{"compound": "BaCd2Sb2", "space_group": "#164", "method": "r2SCANh", "total magnetic moment per atom [μB per atom]": 0.00}
{"compound": "CuCrO4", "space_group": "Cmcm", "method": "DFT (PBE)", "atomic volume [Å^3/atom]": 12.5}
{"compound": "Tl2AgCuF6", "space_group": "Fm-3m", "method": "r2SCAN+rVV10", "atomic volume [Å^3/atom]": 14.9}
{"compound": "EuS4Y3", "space_group": "#47", "method": "r2SCAN meta-GGA", "bulk modulus [GPa]": 88}
{"compound": "CsRu2Se3", "space_group": "Cmcm", "system": "transition: Néel", "method": "r2SCAN linear response", "magnon velocity vm calculated by the linear-response method [km/s]": 151.9}
{"compound": "β-nickel(III) oxyhydroxide", "method": "r2SCAN+rVV10", "atomic volume [Å^3/atom]": 8.2}
{"compound": "dimanganese boride (Mn2B)", "space_group": "#62", "measured": "Mn2B (I4/mcm): volume = 9.29 Å³/atom (diffraction)", "method": "r2SCAN meta-GGA", "atomic volume [Å^3/atom]": 9.5}
{"compound": "MgMnO6Si2", "space_group": "#15", "method": "r2SCAN+U", "highest magnetic moment on any atom [μ_B]": 4.22, "saturation magnetization [T]": 0.00, "energy of the lowest non-ferromagnetic order relative to the ferromagnetic state [meV per magnetic atom]": -1}
{"compound": "Co2FeLiS4", "space_group": "#5", "system": "transition: Néel", "method": "r2SCAN fit to orders", "Weiss temperature θ from a fit to spin-configuration energies [K]": -1761}
{"compound": "ordered AuIn0.5Ga1.5", "space_group": "#224", "method": "r2SCAN meta-GGA", "atomic volume [Å^3/atom]": 20.3}
{"compound": "rhenium dinitride (ReN2)", "space_group": "#14", "method": "HSE06 hybrid DFT", "calculated E_gap [eV]": 0.00}
{"compound": "Mo2Be10C7", "space_group": "P-3m1", "method": "r2SCAN meta-GGA", "atomic volume [Å^3/atom]": 7.4}